First-principles data

Measurements on BP (F-43m) find a smallest direct gap of 4.25 eV (film, photo- and electroreflectance). PBE0@PBE predicts that BP (space group P$\bar{6}$m2) has a calculated smallest direct gap of 1.804 eV.
r²SCAN predicts that KGeAsCl2 (space group P-6m2) (at 1.5 GPa) has a volume of 27.4 Å³/atom.
LDA gives Al4P2AsSb (space group P-42m) an elastic constant C33 of 113.7 GPa, an elastic constant C44 of 53.92 GPa, a Poisson's ratio (Hill average) of 0.262, a Vickers hardness (empirical estimate) of 6.392 GPa, a longitudinal speed of sound in a polycrystal of 6.233 km/s and a transverse speed of sound in a polycrystal of 3.538 km/s.
PET-OMat-S+D3(BJ) (machine-learned potential) predicts that MoSSe (space group P3m1) (biaxially strained by -0.5% in the (0001) plane) has an energy relative to the unstrained cell of 0.685 meV/atom and a mean in-plane stress, positive in tension of -1.195 GPa.
PBE predicts that ZnLiAl (space group P4mm) has a volume of 17.3 Å³/atom.
PET-MAD-S 1.6+D3(BJ) (machine-learned potential) gives CuInS2 (space group P3m1) an energy relative to the I-42d structure of 78.70 meV/atom.
r²SCAN predicts that Ta$_{2}$W$_{3}$N$_{5}$ (space group Cm) has a density of states within about 0.2 eV of the Fermi level of 0.419 states/eV per atom.
Experimentally, unstrained SrTiO3 (cubic perovskite, Pm-3m) has a highest zone-centre phonon of 546 cm⁻¹ (earlier experimental reports). PBE gives cubic SrTiO3 (space group Pm-3m) (+4.5% biaxial strain in the (001) plane) (remark: without LO-TO splitting) a highest zone-center phonon of 501 cm-1.
As measured, SiC (4H, P63mc) has a density of 3.2 g/cm³. PBEsol predicts that rock-salt SiC (space group Fm$\bar{3}$m) has a density of 4.060 g/cm³, a mean distance to the nearest neighbour of 2.016 Å, a lattice constant a of 4.033 Å and a shortest distance from Si to another atom of 2.016 Å.
PBE+D3 gives BaLa$_{2}$Cu$_{2}$O$_{6}$ (space group I4/mmm) a volume of 14.1 Å³/atom.
PBE predicts that CuFeZr$_{2}$O$_{6}$ (space group R3) (remark: doubtful: the gap is so narrow that the bands may be inverted) has an electron effective mass of 3.32 m_e.
LDA gives SbTe (space group Fm$\bar{3}$m) (initial structure: rock salt) a density of states within about 0.2 eV of the Fermi level of 0.640 states/eV per atom and an energy relative to the P-3m1 structure of 107.4 meV/atom.
PBEsol gives TiTa$_{2}$NbC$_{4}$ (space group R3m) (biaxially strained by +1% in the (0001) plane) a density of states within about 0.2 eV of the Fermi level of 0.320 states/eV per atom, an energy relative to the unstrained cell of 4.163 meV/atom and a mean in-plane stress, positive in tension of 6.186 GPa.
PET-OMat-S (machine-learned potential) predicts that α-MoSi2 (space group I4/mmm) has a lowest optical phonon at the zone centre (negative if imaginary) of 268.2 cm⁻¹.
PBE predicts that KBiNb2O6 (space group P4/mmm) has a lattice constant a of 4.036 Å, a lattice constant c of 8.158 Å, a density of 6.622 g/cm³, a mean distance to the nearest neighbour of 2.184 Å, a shortest distance from Bi to its first shell of neighbours of 2.849 Å and a longest distance from Bi to its first shell of neighbours of 2.854 Å.
PBE predicts that TaSbS5 (space group Cmcm) has a density of states within about 0.4 eV of the Fermi level of 0.622 states/eV per atom.
As measured, ZrTe (P63/mmc) has a = 3.962, c = 6.693 Å (diffraction). PBEsol gives NiAs-type ZrTe (space group P63/mmc) a density of 7.898 g/cm³, a mean distance to the nearest neighbour of 2.892 Å, a lattice constant a of 3.677 Å, a lattice constant c of 7.857 Å and a shortest distance from Zr to another atom of 2.892 Å.
PW91 gives ordered CdSe$_{0.25}$Te$_{0.75}$ (space group Cm) (ε$_{biax}$ = +2.4% in the (100) plane, all other strains zero) a hole mass (harmonic mean over directions) of 0.117 m_e, an energy relative to the unstrained cell of 10.65 meV/atom and a mean in-plane stress, positive in tension of 1.914 GPa.
SCAN gives RuNbO4 (space group Cmmm) a magnetic moment of 0.20 μB/atom.
PBE gives HfNb$_{2}$TiC$_{4}$ (space group C2/m) (biaxially strained by +2.4% in the (001) plane) a density of states within about 0.2 eV of the Fermi level of 0.334 states/eV per atom, an energy relative to the unstrained cell of 23.48 meV/atom and a mean in-plane stress, positive in tension of 13.06 GPa.
PBEsol gives a sheet of GaTe (-1% biaxial strain in its plane) a calculated band gap of 1.57 eV.
WC gives PtGe$_{2}$ (space group P6/mmm) (remark: doubtful: it includes the strain energy of another functional's geometry) an energy relative to the Pnnm structure of 615.1 meV/atom.
PBE gives FeCoNi2Si8 (space group Cm) a formation energy of -0.41 eV/atom.
PET-MAD-S 1.6 (machine-learned potential) predicts that Ge5HfN8 (space group Pm) has a bulk modulus of 165 GPa.